r²SCAN+U run on ordered Ba0.5Sr0.5Fe2O4 (P312, No. 149) finished: volume = 15.8 Å3/atom; vs experiment: Ba0.5Sr0.5Fe2O4 (P-31m): volume = 14.62 Å³/atom (diffraction)
PBE run on Ba2ErNbO6 (I4/m, No. 87) finished: volume = 15.2 Å3/atom
r²SCAN run on NpNi2Si2 (I4/mmm, No. 139) finished: volume = 15.1 Å3/atom
r²SCAN run on Lu2Ni17 (R-3m, No. 166) finished: volume = 12.0 Å3/atom